First-principles data

Calculations on C substituting for N (site 1 of 2) in beta-Ge3N4 (P63/m) (1 in 16) with WC (remark: doubtful: it includes the strain energy of another functional's geometry) yield an energy of substitution of 2.95 eV.
Calculations on a sheet of tungsten ditelluride (WTe$_{2}$) (Pmn2$_{1}$, No. 31) (3 layers thick) with optB88-vdW (remark: doubtful: the result may have an error that comes from the set-up or the analysis) yield a WF of 4.50 eV. As measured, WTe2 (Pmn21) has a work function of 4.9 eV ((001) face, laser ARPES).
Calculations on ordered Sn$_{0.375}$Si$_{0.125}$Ge$_{0.5}$ (Fmm2, No. 42) with SevenNet-l3i5 (machine-learned potential) yield an alloy formation enthalpy from the Pmma parent compounds SnGe and SiGe of 25.61 meV per atom.
With GGA-PBEsol, we obtain for a (11$\bar{2}$0) slab of HfSiC$_{2}$ (R3m, No. 160) (d$_{slab}$ = 8.3 Å) a computed band gap of 0.74 eV.
Calculations on a (001) slab of B1 hafnium carbide (d$_{slab}$ = 18.4 Å) with SevenNet-l3i5 (machine-learned potential) yield a γ$_{surf}$ of 1.95 J m⁻². In the lab, HfC (phase not stated) shows a mean surface energy of 1.825 J/m² (1773 K, multiphase equilibrium).
With GGA-PBEsol, we obtain for a (001) slab of B1 zirconium nitride (d$_{slab}$ = 11.4 Å) a γ$_{surf}$ of 1.62 J m⁻².
With r2SCAN+rVV10, we obtain for a (001) slab of bcc iron (Im$\bar{3}$m, No. 229) (d$_{slab}$ = 4.2 Å) a computed band gap of 0.00 eV. In experiments on bulk Fe (Im-3m), the band gap is 0 eV (a metal, no gap).
With PBE+D3(BJ), we obtain for Ge substituting for Ga (next to 1 Ga and 3 S) in InGa3Se3S (P3m1) (1 in 12) (remark: doubtful: the moment doesn't fit the electron count, so bands are partly filled on this k-mesh) a cell spin magnetic moment of 0.556 μ_B and a highest spin moment of any atom of 0.077 μ_B.
Calculations on FeIrCo$_{12}$ (R$\bar{3}$, No. 148) with WC (remark: doubtful: it includes the strain energy of another functional's geometry) yield an alloy formation enthalpy from the R$\bar{3}$ parent compounds IrCo$_{6}$ and FeCo$_{6}$ of -0.027 meV per atom.
Calculations on a (110) slab of CsCl-type CoFe (d$_{slab}$ = 7.9 Å) with GGA-PBEsol yield a net magnetization of 2.23 μB/atom.
Calculations on a (100) slab of GeSiN$_{2}$O (P2$_{1}$, No. 4) (d$_{slab}$ = 9.6 Å) with PBE+D3(BJ) (remark: doubtful: it includes the strain energy of another functional's geometry) yield a γ$_{surf}$ of 1.88 J m⁻².
With SCAN, we obtain for substitutional N on the O site (NO) (site 3 of 3) in ordered Ba$_{0.5}$Sr$_{0.5}$NbO$_{3}$ (P4/mmm, No. 123) (16.7% N doping) an average DOS within approximately ±0.4 eV of the Fermi level of 0.189 states/eV per atom.
With r²SCAN, we obtain for a neutral Ge antisite on the Zn site (GeZn) in Cu$_{2}$ZnGeTe$_{4}$ (I$\bar{4}$, No. 82) (+0.8% biaxial (001) strain, 40-atom supercell, elemental reference states) (remark: doubtful: it includes the strain energy of another functional's geometry) a defect formation energy of 2.05 eV.
With GGA-PBEsol, we obtain for a neutral vacant Sn site (VSn) in half-Heusler MgCuSn (periodic cell with 24 atoms) a mean outward displacement of first-shell atoms from the defect site of 0.122 Å and a greatest distance moved by any host atom of 0.122 Å.
With GGA-PBEsol, we obtain for a (110) slab of CoCuAl$_{2}$ (P4/mmm, No. 123) (d$_{slab}$ = 8.0 Å) a net magnetization of 0.04 μB/atom.
Calculations on GeSb$_{2}$Se$_{2}$Te$_{2}$ (R3m, No. 160) with rev-vdW-DF2 yield a mean atomic volume of 27.7 Å3/atom.
Calculations on a neutral O vacancy (site 4 of 5) in a sheet of Nb2O5 (28-atom cell) with HSE (remark: doubtful) yield an electron affinity (EA) of 4.94 eV.
Calculations on the (010) surface of Sn2STe (Cm) (6.4 Å film) with GGA-PBEsol yield a mean nearest-neighbor separation of 2.679 Å, a film thickness measured between the outermost atomic centers of 4.452 Å and a shortest interatomic distance of 2.439 Å.
Calculations on ordered In$_{0.8}$Ga$_{0.2}$As (Cm, No. 8) with GGA-PBEsol yield a unit-cell edge length a of 7.358 Å, a b-axis lattice constant of 4.248 Å and a c of 17.52 Å.
With RPBE, we obtain for a (11$\bar{2}$0) slab of PbCdTe$_{2}$ (R$\bar{3}$m, No. 166) (d$_{slab}$ = 11.2 Å) (remark: doubtful: it includes the strain energy of another functional's geometry) a γ$_{surf}$ of 0.26 J m⁻².
Calculations on a (11$\bar{2}$0) slab of CuPt-ordered GaP$_{0.5}$As$_{0.5}$ (d$_{slab}$ = 6.0 Å) with GGA-PBE yield a mean nearest-neighbor separation of 2.396 Å, a film thickness measured between the outermost atomic centers of 4.558 Å and a shortest interatomic distance of 2.349 Å.
With MACE-MPA-0 (machine-learned potential), we obtain for a neutral W antisite on the Mo site (WMo) in W$_{2}$MoSi$_{6}$ (C222, No. 21) (36-atom supercell, elemental reference states) a defect formation energy of 0.54 eV.
Calculations on LuScY$_{2}$O$_{6}$ (Cm, No. 8) with GGA-PBEsol yield a static relative permittivity of 31.3.
With GGA-PBE, we obtain for SnPb$_{3}$Se$_{4}$ (Pm$\bar{3}$m, No. 221) an E$_{f}$ of -0.53 eV per atom.
With GGA-PBE, we obtain for substitutional Sn on the As site (SnAs) (site 2 of 5) in In$_{4}$Ga$_{2}$PAs$_{5}$ (P3m1, No. 156) (1-in-15 replacement) (remark: doubtful) a cell spin magnetic moment of 0.005 μ_B and a highest spin moment of any atom of 0.001 μ_B.
Calculations on MgAl$_{3}$ (P6$_{3}$/mmc, No. 194) with r²SCAN yield an average DOS within approximately ±0.4 eV of the Fermi level of 0.357 states/eV per atom, an ω$_{max}$(Γ) of the simulation cell of 328.0 cm⁻¹ and a mixing enthalpy (reference states: Mg and Al, both in space group P63/mmc) of 2.163 meV per atom.
Calculations on substitutional Sn on the As site (SnAs) (site 2 of 2) in TiP-type zirconium monoarsenide (1-in-16 replacement) with GGA-PBE yield a unit-cell edge length a of 3.850 Å, a c of 13.01 Å, an average distance from the impurity site to the 6 nearest atoms of 2.919 Å and an atomic volume change ΔΩ/Ω$_{0}$ of 1.242 %.
With r²SCAN, we obtain for Sn$_{3}$SbAs$_{2}$ (Immm, No. 71) (remark: doubtful: it includes the strain energy of another functional's geometry) an E$_{f}$ of 0.00 eV per atom.
Calculations on substitutional Sb on the Ge site (SbGe) (next to 4 Ge) in Ge$_{3}$C (P3m1, No. 156) (1-in-27 replacement) with GGA-PBE yield an average DOS within approximately ±0.4 eV of the Fermi level of 0.226 states/eV per atom.
Calculations on substitutional O on the N site (ON) (site 1 of 2) in beta-tin nitride (1-in-16 replacement) with GGA-PBEsol (remark: doubtful) yield a cell spin magnetic moment of 0.115 μ_B and a highest spin moment of any atom of 0.004 μ_B.
Calculations on a sheet of InSbSeTe2 with PBEsol+D3 yield a valence band maximum below the vacuum level of 5.29 eV.
Calculations on a neutral Zr self-interstitial ($\mathrm{Zr_{i}}$) in alpha-zirconium (36-atom supercell, elemental reference states) with PET-OMat-S (machine-learned potential) yield a defect formation energy of 3.54 eV.